PBEsol gives Cd3MnTe4 (R3m) (spins alternating (10-10) planes) a maximum local spin moment of 4.134 μ_B and an energy relative to the FM-initialized state of -95.27 meV per Mn atom.
r²SCAN predicts that Pt₅Au (P6̄2m) (on the lattice of Pt5Cu) has an elastic constant C33 of 465.2 GPa, an elastic constant C44 of 40.81 GPa, an isotropic Poisson ratio (VRH) of 0.427, an aggregate compressional wave velocity V_P of 4.261 km/s, a transverse elastic wave velocity in the polycrystal of 1.524 km/s and a Θ_D (elastic) of 209.7 K.
PBEsol predicts that GeSi7C2 (Imm2) has a mean atomic volume of 15.5 Å^3/atom.
r²SCAN gives chalcopyrite CuBSe₂ (-4.5% biaxial strain in the (001) plane, other dimensions held) a 50th-percentile optical transition energy of 5.276 eV, a total energy per atom referenced to zero strain of 54.16 meV per atom and an avg. in-plane stress (+ = tension) of -12.57 GPa.
rev-vdW-DF2 predicts that trigonal Se (P3₂21) (remark: doubtful: it relaxed to a cell whose proportions differ from the given one's by over 8%) has a mean atomic volume of 25.2 Å^3/atom. Experimentally, it has a volume of 26.10 Å³/atom (diffraction).
CHGNet 0.3.0 (machine-learned potential) predicts that scheelite-type ZrSiO₄ has a mean atomic volume of 10.2 Å^3/atom. In the lab, ZrSiO4 (I41/a) shows a volume of 9.81 Å³/atom (diffraction).
PBEsol+U predicts that RaSrCaFeSe6 (F-43m) has a density of states within about 0.2 eV of the Fermi energy of 0.659 states/eV per atom, a spin polarization near E_F of 20.29 % and a maximum local spin moment of 3.667 μ_B.
MEAM (force field) predicts that Fe2Co (P-3m1) (+2.4% biaxial strain in the (0001) plane, other dimensions held) has a total energy per atom referenced to zero strain of 18.89 meV per atom and an avg. in-plane stress (+ = tension) of 10.21 GPa.
GFN1-xTB (tight binding) gives In2GaAlN4 (Amm2) (-0.5% uniaxial strain along [100]) a total energy per atom referenced to zero strain of 0.125 meV per atom and a σ (uniaxial, tension positive) of -0.542 GPa.
MACE-MPA-0 (machine-learned potential) gives K₃Na₂AuO₂Te (P4̄m2) a mean atomic volume of 27.5 Å^3/atom.
r²SCAN gives Zr₄PSe₅ (C2/m) (+0.8% biaxial strain in the (001) plane) a cell length a of 16.69 Å, a cell length b of 3.791 Å, a c of 7.598 Å, a mass density of 5.593 g/cc, an average nearest-neighbour interatomic distance of 2.655 Å and a d_min(Se–first shell) of 2.675 Å.
r²SCAN predicts that Nb₃AlN₂ (P6₃/mmc) (-2% biaxial strain in the (0001) plane) has a density of states within about 0.4 eV of the Fermi energy of 0.599 states/eV per atom, a total energy per atom referenced to zero strain of 4.441 meV per atom and an avg. in-plane stress (+ = tension) of 2.424 GPa.
rev-vdW-DF2 gives Ga₅N₄Sb (R3m) (+1% biaxial strain in the (0001) plane) a density of states within about 0.2 eV of the Fermi energy of 0.134 states/eV per atom, a total energy per atom referenced to zero strain of 2.674 meV per atom and an avg. in-plane stress (+ = tension) of 2.946 GPa.
PBEsol gives BaSrMnZn₂As₂O₂ (I4mm) (+1% biaxial strain in the (001) plane) a density of states within about 0.2 eV of the Fermi energy of 0.343 states/eV per atom, a spin polarization near E_F of -71.81 %, a maximum local spin moment of 4.035 μ_B, a total energy per atom referenced to zero strain of 1.356 meV per atom and an avg. in-plane stress (+ = tension) of 1.143 GPa.
r2SCAN+D3(BJ) predicts that HfS₂ (Pa3̄) has a formation energy of -1.63 eV per atom.
PBEsol gives NbRu₄Al₃ (Cmmm) (+1.6% biaxial strain in the (100) plane) a density of states within about 0.2 eV of the Fermi energy of 0.497 states/eV per atom, a total energy per atom referenced to zero strain of 9.300 meV per atom and an avg. in-plane stress (+ = tension) of 6.584 GPa.
r²SCAN gives TiNb2Ga3 (Cmmm) (on the lattice of TiV2Ga3) a Θ_D (elastic) of 432.5 K.
r²SCAN gives Ag2ZnAlTe4 (Aem2) a mean atomic volume of 30.3 Å^3/atom.
r²SCAN gives In₃PAsSb (Pm) (-2.4% uniaxial strain along [100]) a longest Sb–neighbour distance in the first coordination sphere of 2.810 Å and a mean transverse strain ε_trans of 0.671 %.
PBEsol predicts that CaCuAs (P6̄m2) has an elastic constant C13 of 26.48 GPa, an elastic constant C33 of 105.5 GPa, an elastic constant C44 of 31.55 GPa, an isotropic Poisson ratio (VRH) of 0.253, an aggregate compressional wave velocity V_P of 5.078 km/s and a transverse elastic wave velocity in the polycrystal of 2.921 km/s.
PET-OMat-S (machine-learned potential) predicts that HfTa₄N₄ (I4/m) has an incompressibility of 291 GPa.
r²SCAN predicts that Sc₂CrAuC (Cmmm) (spins parallel) (remark: doubtful) has a mean atomic volume of 16.1 Å^3/atom.
PBEsol predicts that KAgO₂ (Cmcm) (remark: doubtful) has a hole eff. mass (directional harmonic avg.) of 2.604 m_e.
LDA predicts that C2H8IN (C2/m) (at 1.5 GPa) has a calculated minimum direct band gap of 4.473 eV.